Calculated properties

Crystal & Symmetry & System & measured & Functional & Remark & Result \\
\hline
rhombohedral ordered Mg$_{0.5}$Hg$_{0.5}$Se$_{0.5}$Te$_{0.5}$ & R3m & - & - & BEEF-vdW & doubtful: the gap is so narrow that the bands may be inverted & hole mass (harmonic mean over directions) 0.082 m_e \\
TaNb2Bi3 & I41md & - & - & MACE-MPA-0 (machine-learned potential) & without LO-TO splitting & highest zone-center phonon frequency 182 cm-1 \\
Ca2HgP2 & I4/mmm & - & - & DFT (r2SCAN) & doubtful: the gap is so narrow that the bands may be inverted & hole mass (harmonic mean over directions) 0.400 m_e \\
rhombohedral TlBiF$_4$ & R$\bar{3}$m & - & - & r2SCANh & - & calculated band gap 5.0 eV \\
TiSSe & Pnma & on the lattice of ZrSSe & - & DFT (r2SCAN) & - & mean distance to the nearest neighbour 2.551 Å; mean distance from the Ti site to its 7 nearest neighbours 2.680 Å \\
half-Heusler ScAuSn & F$\bar{4}$3m & at 6 gigapascals & - & DFT-PBEsol & without LO-TO splitting & highest zone-center phonon frequency 230 cm-1 \\
orthorhombic ZnPb$_2$S$_3$ & Immm & - & - & AM05 & doubtful: it includes the strain energy of another functional's geometry & formation energy -0.4 eV/atom \\
trigonal ordered In$_{0.5}$Al$_{0.5}$P$_{0.25}$As$_{0.75}$ & P3m1 & (10$\bar{1}$0) in-plane biaxial strain of -2.4% & - & hybrid DFT (HSE06) & without LO-TO splitting & highest zone-center phonon frequency 450 cm-1 \\
rhombohedral ordered Cs$_{0.5}$K$_{0.5}$NbO$_3$ & R3m & - & - & M11-L & doubtful & hole mass (harmonic mean over directions) 2.059 m_e \\
Ti2HfNbC4 & P4mm & - & - & DFT-PBEsol & - & volume 11 Å³/atom \\
monoclinic Cs$_2$WO$_2$F$_4$ & C2/m & - & - & ωB97X & - & calculated band gap 9.5 eV \\
cubic ZrIrCoAl & F$\bar{4}$3m & - & - & MACE-MPA-0 (machine-learned potential) & - & volume 15 Å³/atom \\
rhombohedral Ca$_2$Pt$_3$Au & R$\bar{3}$m & - & - & DFT-PBEsol & without LO-TO splitting & highest zone-center phonon frequency 221 cm-1 \\
PtCu3 & Pm-3m & - & - & MEAM (force field) & - & lowest optical phonon at the zone centre (negative if imaginary) 108.0 cm⁻¹ \\
orthorhombic AlCu$_3$ & Cmmm & in the NiCu$_3$ lattice & - & TM & - & density of states within about 0.2 eV of the Fermi level 0.285 states/eV per atom; mean Fermi velocity 8.585 10⁵ m/s \\
Li5VO5 & C2/m & - & - & vdW-DF2 & doubtful & hole mass (harmonic mean over directions) 1.649 m_e \\
RbAgC2 & P4/mmm & - & - & hybrid DFT (HSE06) & - & calculated band gap 3.6 eV \\
orthorhombic ordered Rb$_{0.75}$K$_{0.25}$I & Cmmm & (001) plane strained biaxially by -3%, remaining dimensions unchanged & - & WC & - & energy relative to the unstrained cell 7.726 meV/atom; mean in-plane stress, positive in tension -0.953 GPa \\
tetragonal AgAl$_7$ & P4/mmm & - & - & vdW-DF & doubtful & density of states within about 0.2 eV of the Fermi level 0.397 states/eV per atom \\
orthorhombic Cu$_2$GeS$_2$Te & Imm2 & under uniaxial strain of +1% in the [010] direction & - & DFT-PBEsol & - & lowest optical phonon at the zone centre (negative if imaginary) 66.36 cm⁻¹ \\
ZrTi2NbN4 & R3m & - & - & DFT (r2SCAN) & - & density of states within about 0.2 eV of the Fermi level 0.396 states/eV per atom \\
α-Ge$_3$N$_4$ & - & under uniaxial strain of -2.4% in the [11$\bar{2}$0] direction & unstrained Ge3N4 (Fd-3m): highest zone-centre phonon = 856 cm⁻¹ (powder, Raman spectroscopy) & DFT (r2SCAN) & without LO-TO splitting & highest zone-center phonon frequency 913 cm-1 \\
rhombohedral ordered Mg$_{0.5}$Cd$_{0.5}$Se & R3m & - & - & DFT-PBEsol & - & volume 27 Å³/atom \\
orthorhombic RuPt$_3$ & Pmmm & - & - & DFT (r2SCAN) & - & elastic Debye temperature 331.1 K \\
hexagonal RePtMo$_2$S$_8$ & P$\bar{6}$m2 & - & - & r2SCAN+D3(BJ) & - & elastic constant C13 13.66 GPa; elastic constant C33 53.47 GPa; elastic constant C44 14.83 GPa; largest spin moment on one atom 0.537 μB; Poisson's ratio (Hill average) 0.300 \\
cubic MoRu$_3$ & Pm$\bar{3}$m & - & - & r2SCAN-L & - & volume 14 Å³/atom \\
tetragonal MgY$_2$Cu & P4mm & in the MgY$_2$Ag lattice & - & DFT (r2SCAN) & doubtful: two programs disagree under PBEsol & density of states within about 0.2 eV of the Fermi level 0.467 states/eV per atom; largest spin moment on one atom 0.487 μB; Drude plasma energy (mean over directions) 3.326 eV; Drude plasma energy (along c) 2.346 eV; resistivity times mean free path, ρλ (mean over directions) 24.18 10⁻¹⁶ Ω m²; resistivity times mean free path, ρλ (in the basal plane) 19.54 10⁻¹⁶ Ω m² \\
tetragonal Cd$_2$MgSTe$_2$ & I$\bar{4}$m2 & - & - & hybrid DFT (HSE06) & - & calculated smallest direct gap 1.994 eV \\
MnP-type PtGe & - & - & volume = 16.14 Å³/atom (diffraction) & DFT (r2SCAN) & - & volume 16 Å³/atom \\
trigonal In$_2$Ga$_4$As$_3$Sb$_3$ & P3m1 & - & - & r2SCANh & - & calculated band gap 0.4 eV \\
VFe3 & Pm-3m & +1% uniaxial strain along [111], other dimensions held & - & DFT (r2SCAN) & doubtful & density of states within about 0.2 eV of the Fermi level 0.877 states/eV per atom; mean Fermi velocity 2.281 10⁵ m/s; spin polarisation near the Fermi level -93.11 %; largest spin moment on one atom 2.424 μB; energy relative to the unstrained cell -1.070 meV/atom; uniaxial stress, positive in tension -1.742 GPa \\
tetragonal Ag$_2$ZnGeTe$_4$ & I$\bar{4}$ & - & - & BEEF-vdW & - & lowest optical phonon at the zone centre (negative if imaginary) 23.86 cm⁻¹ \\